DFT results

| formula | space group | system | method | volume [Å³ per atom] | experiment |
|---|---|---|---|---|---|
| ZnBeSeTe | P3m1 | - | LDA | 21.5 | - |
| Cu3Ag | Pmmn | - | MACE-MPA-0 (machine-learned potential) | 13.6 | - |
| BaCO3 (barium carbonate) | Pmmn | - | HSE06 | 13.5 | BaCO3 (Pnma): volume 15.19 Å³/atom (diffraction) |
| MnFe3Al2 | Cmmm | at 2 GPa | PET-OMat-S (machine-learned potential) | 11.4 | - |